Calculated properties

Calculations on a sheet of Sb4Se3Te3 (C2/m) (1 layer) with rev-vdW-DF2 yield an ionization energy of 5.34 eV.

With GGA-PBE, we obtain for the (1 0 0) surface plane of AlGa4Sb5 (#44) (6.6 Å thick film) an ionization energy of 4.67 eV.

Calculations on a 2D form of GeSe with r2SCAN meta-GGA yield an ionization energy of 4.29 eV.

Calculations on the (1 0 0) surface plane of AlGaInAs3 (#44) (4.1 Å thick film) with HSE06@PBE yield an ionization energy of 5.53 eV.

With r2SCAN+rVV10, we obtain for a 2D form of InSe (#160) (thickness of 3 layers) an ionization energy of 5.76 eV.

Calculations on a sheet of GeBi2Te4 (R3m) (1 layer) with r2SCAN meta-GGA (remark: doubtful) yield an ionization energy of 4.76 eV.

Calculations on the (11-20) surface plane of CuPt-ordered AlGaAs2 (#160) (12.0 Å thick film) with HSE06@PBE yield an ionization energy of 5.50 eV.

With GGA-PBEsol, we obtain for the (1 1 0) surface plane of vacancy-ordered double perovskite PtCs2Br6 (#225) (7.5 Å thick film) an ionization energy of 6.38 eV.

With DFT-LDA, we obtain for the (110) surface of rock-salt SnSe (Fm-3m) (8.4 Å film) an ionization energy of 4.74 eV. Experimentally, SnSe (orthorhombic (GeS-type, Pnma)) has an ionisation energy of 4.92 eV ((100) face, XPS secondary cut-off).

With DFT-LDA, we obtain for the (1 0 0) surface plane of Si5C3Ge2 (#5) (7.6 Å thick film) (remark: doubtful: the cells may differ in a second way, such as a distortion that only some of them made, so their differences needn't come from the stated change) an ionization energy of 4.48 eV.

With PBE+D3(BJ), we obtain for the (1 1 0) surface plane of zinc-blende CdO (14.6 Å thick film) an ionization energy of 5.66 eV.

With GGA-PBEsol, we obtain for the (010) surface of Cd2ZnS2Se (Imm2) (12.2 Å film) an ionization energy of 5.72 eV.

With GGA-PBEsol, we obtain for the (0 1 0) surface plane of Cd3SSe2 (#44) (6.4 Å thick film) an ionization energy of 5.75 eV.

With vdW-DF2, we obtain for the (1 0 0) surface plane of beta-Ga2O3 (11.9 Å thick film) an ionization energy of 7.40 eV.

Calculations on the (1 1 0) surface plane of chalcopyrite MgSiN2 (9.8 Å thick film) with GGA-PBE yield an ionization energy of 5.30 eV.

Calculations on the (0 1 0) surface plane of Ge2N2O (#36) (5.8 Å thick film) with HSE06 hybrid DFT yield an ionization energy of 7.23 eV.